1. CH₈N₄O₄S (P1̄, no. 2): r2SCAN+rVV10 electrons per atom (filled shells, C 2p) 1.8, band centre from the valence band top (filled shells, C 2p) -6.10 eV, electrons per atom (filled shells, H 1s) 0.5, band centre from the valence band top (filled shells, H 1s) -7.46 eV, electrons per atom (filled shells, O 2p) 4.9, band centre from the valence band top (filled shells, O 2p) -2.46 eV
2. Cl₉Cs₃Nb₂ (P6₃/mmc, no. 194): r2SCAN+rVV10 field gradient Vzz (Nb) -9.51 ×10²¹ V/m², field gradient's asymmetry (Nb) 0.01, quadrupole coupling size (Nb) 73.6 MHz, highest NQR line (Nb) 12.3 MHz
3. Cl₆Cs₂RbTb (P2₁/c, no. 14): r2SCAN+rVV10 volume 35.4 Å³ per atom
4. Br₆MoRb (C2/c, no. 15): r2SCAN+U+rVV10 computed band gap 0.24 eV
5. Co₂GaMo (P4/mmm, no. 123): DFT-r2SCAN volume 12.5 Å³ per atom
6. vacancy-ordered double perovskite I₆PtRb₂: DFT-r2SCAN r2SCAN gap without the coupling 0.47 eV; vs experiment: optical gap 1.33 eV (powder)
7. AgLiS (Fddd, no. 70): DFT-r2SCAN r2SCAN gap without the coupling 1.71 eV
8. CuF₄Fr (P4/mbm, no. 127): r2SCAN shifted to the HSE06 gap refractive index at 589 nm (across c) 1.90, refractive index at 589 nm (along c) 1.76